Calculated properties

## LiLuO2 in I41/amd, +0.75% biaxial strain in the (110) plane
PBEsol results
calculated E<sub>g</sub> (direct): 3.853 eV

## HfTaSe<sub>3</sub>Te in P3m1
r2SCAN+rVV10 results
formation energy per atom: -1.1 eV atom⁻¹

## perovskite cesium cadmium fluoride
r2SCAN results
strong-absorption edge at α = 10 × 10⁴ cm⁻¹: 6.228 eV
reflectance at 589 nm: 5.216 %
real part of the complex refractive index at 589 nm: 1.592
imaginary part of the refractive index at 589 nm: 0.000
real part of the complex refractive index at 193 nm: 1.850
imaginary part of the refractive index at 193 nm: 0.178

## ZrGeSeTe<sub>3</sub> in Cmc2<sub>1</sub>
HSE06+D3(BJ) results
calculated E<sub>g</sub> (direct): 1.079 eV

## La<sub>2</sub>STeH<sub>2</sub> in P-3m1
PET-MAD-S 1.6+D3(BJ) (machine-learned potential) results
G<sub>Hill</sub>: 44.09 GPa
polycrystalline Young's modulus (Hill): 109.8 GPa
single-crystal elastic constant C11: 136.5 GPa
single-crystal elastic constant C12: 44.01 GPa
single-crystal elastic constant C13: 44.21 GPa
single-crystal elastic constant C33: 112.7 GPa

## rock salt SnAs in Fm-3m
PBEsol+SOC results
DOS within ~0.2 eV of E<sub>F</sub>: 0.316 states/eV per atom

## B19 MoPt, (001) in-plane biaxial strain of +1.5%
r2SCAN results
DOS within ~0.2 eV of E<sub>F</sub>: 0.717 states/eV per atom
average electron speed at the Fermi level: 3.744 10⁵ m/s
strain energy: 12.51 meV/atom
mean in-plane stress (negative in compression): 8.302 GPa

## Hg<sub>3</sub>SnSe<sub>3</sub>Te in Amm2
r2SCAN results
calculated energy gap: 0.0 eV

## SiCl3 in R-3, -2.4% biaxial strain in the (0001) plane, other dimensions held
HSE12 results
calculated energy gap: 6.8 eV

## Hf<sub>2</sub>CuAs<sub>4</sub> in P-4m2
MVS results
DOS within ~0.2 eV of E<sub>F</sub>: 0.147 states/eV per atom

## UAuSb<sub>2</sub> in P4/nmm, (001) in-plane biaxial strain of +1%
SOGGA results
net spin moment: 0.0 Bohr magnetons per atom
measured: unstrained UAuSb2 (P4/nmm): saturation moment per atom 0.2 μB (1.9 K, spontaneous magnetization)

## Ge<sub>2</sub>SeTe, free-standing 2D crystal, strained +1.5% along both in-plane axes
r2SCAN results
remark: doubtful: it relaxed to a cell whose proportions differ from the given one's by over 8%
strain energy: 2.427 meV/atom
mean in-plane 2D stress (positive = tensile): 0.662 N/m

## Fe3CoPdIr in P3m1
PBEsol results
atomic volume: 12 Å³/atom

## CaCo<sub>2</sub>Si<sub>2</sub> in I4/mmm
HISS+SOC results
calculated energy gap: 0.0 eV

## Pb3CdSe2Te2 in R-3m
r2SCAN results
formation energy per atom: -0.6 eV atom⁻¹

## MnZnB in Cmmm
HSE06 results
remark: doubtful: it relaxed to a cell whose proportions differ from the given one's by over 8%
DOS within ~0.2 eV of E<sub>F</sub>: 0.285 states/eV per atom
spin polarization ratio near the Fermi energy: -31.76 %
maximum atom-resolved spin moment: 3.522 Bohr magnetons